{"formula": "Cd3PbSe2Te2", "sg": "Fmm2, #42", "xc": "PET-OMat-S (machine-learned potential)", "volume [Å³/atom]": 35.5}
{"formula": "Ge5C3", "sg": "P-4m2", "xc": "optB88-vdW", "calculated band gap [eV]": 0.00}
{"formula": "PdSBr", "sg": "C2/m, #12", "case": "under biaxial strain of +3% in the (001) plane", "xc": "DFT (LDA)", "calculated band gap [eV]": 0.43}
{"formula": "Sr2Sn3O8", "sg": "C2/m", "xc": "GW (G₀W₀@PBEsol)", "calculated band gap [eV]": 4.16}
{"formula": "Hf2OCl5", "sg": "I4/mmm, #139", "xc": "SCAN+rVV10", "density of states within about 0.2 eV of the Fermi level [states/eV per atom]": 0.321}
{"formula": "PtCo7", "sg": "P-6m2, #187", "xc": "SevenNet-0 (machine-learned potential)", "volume [Å³/atom]": 11.6}
{"formula": "Pt4Au2InGa", "sg": "P4/mmm", "xc": "PET-MAD-S 1.6 (machine-learned potential)", "formation energy [eV/atom]": -0.34}
{"formula": "monoclinic Ba2BiTaO6", "case": "-0.75% [001] uniaxial strain", "xc": "CAM-B3LYP", "calculated smallest direct gap [eV]": 6.519, "median energy of the optical transitions [eV]": 11.56, "lab value": "Ba2BiTaO6 (R-3): band gap = 3.2 eV (film, 40 nm, optical absorption)"}
{"formula": "Cd3N", "sg": "P-6m2, #187", "xc": "DFT (LDA)", "remark": "doubtful: it includes the strain energy of another functional's geometry", "formation energy [eV/atom]": 0.45}
{"formula": "Ti3VCr2N2", "sg": "P-3m1, #164", "xc": "DFT-PBEsol", "density of states within about 0.4 eV of the Fermi level [states/eV per atom]": 0.897, "spin polarisation near the Fermi level [%]": 0.56, "largest spin moment on one atom [μB]": 1.549}
{"formula": "Ti6CrNi5", "sg": "Cmmm, #65", "xc": "MS1", "calculated band gap [eV]": 0.00}
{"formula": "CdHgSi2P4", "sg": "I-4, #82", "xc": "DFT (r2SCAN)", "remark": "doubtful: it includes the strain energy of another functional's geometry", "formation energy [eV/atom]": -0.20}
{"formula": "PdTe2 (palladium ditelluride)", "sg": "P-3m1, #164", "case": "+2.25% shear deformation between [0001] and [1-100]", "xc": "MACE-MPA-0 (machine-learned potential)", "energy relative to the unstrained cell [meV/atom]": 0.686, "shear stress [GPa]": 0.366}
{"formula": "Co6GaAl5", "sg": "Cmmm, #65", "xc": "optPBE-vdW", "density of states within about 0.4 eV of the Fermi level [states/eV per atom]": 0.519}
{"formula": "Cr6AlP", "sg": "Pm-3", "xc": "HSEsol", "lowest optical phonon at the zone centre (negative if imaginary) [cm⁻¹]": 199.0}
{"formula": "Y3GeN", "sg": "Pm-3m, #221", "case": "lattice fixed to that of La3GeN", "xc": "DFT (r2SCAN)", "density of states within about 0.2 eV of the Fermi level [states/eV per atom]": 0.712}